crystal & space group & case & functional & remark & result & observed \\
\hline
K$_{5}$PtAgO$_{2}$ & P4/mmm & - & DFT (PBEsol) & - & formation enthalpy -0.65 eV/atom & - \\
InYGa & P-62m & - & PET-MAD-S 1.6 (machine-learned potential) & - & shear modulus (VRH average) 27.82 GPa; Young's modulus E in the Hill approximation 72.41 GPa; C11 97.35 GPa; C12 40.63 GPa; C13 47.17 GPa; C33 82.69 GPa & - \\
MnP-type ZrTe & - & +1.5% [010]/[001] shear strain & DFT-LDA & - & calculated bandgap energy 0.00 eV & - \\
GeBi2Se4 & - & sheet & r²SCAN+rVV10 & doubtful & conduction band minimum below the vacuum level 4.76 eV & - \\
InGaTe$_{2}$ & I222 & - & DFT (PBEsol) & - & a 6.844 Å; b-axis lattice constant 8.128 Å; lattice parameter c 8.178 Å; ρ 6.421 g/cm3; mean nearest-neighbour distance 2.863 Å; minimum Ga–neighbor distance d$_{min}$ 2.667 Å & - \\
AlB4NP4 & R3m & - & GFN1-xTB (tight binding) & - & mean density of states in a window of roughly ±0.2 eV centred on E$_{F}$ 0.092 states/eV per atom & - \\
Mg$_{3}$AsCl$_{3}$ & Pm & - & hybrid DFT (HSE06) & - & calculated bandgap energy 2.35 eV & - \\
Ta$_{5}$W$_{3}$ & P4/mmm & uniaxial strain ε = -2.4% along [001] & DFT (r2SCAN) & - & average transverse strain 0.908 % & - \\
rock-salt HgSe & - & - & RPA@r²SCAN & doubtful: it includes the strain energy of another functional's geometry & formation enthalpy -0.08 eV/atom & HgSe (F-43m): formation enthalpy -46 kJ/mol (298 K, thermochemical tables) \\
FePt$_{3}$Pd$_{3}$ & Cm & - & DFT (r2SCAN) & - & magnetic moment per atom 0.73 μ_B/atom & - \\
InAlP$_{2}$ & P$\bar{4}$m2 & pressure: 2 GPa & DFT (r2SCAN) & - & hole eff. mass (directional harmonic avg.) 0.288 m_0 & - \\
CaCd & Pnma & lattice parameters set to CaZn values & DFT (r2SCAN) & - & mean nearest-neighbour distance 2.989 Å; average Cd-site bond length (2 nearest neighbors) 2.857 Å & - \\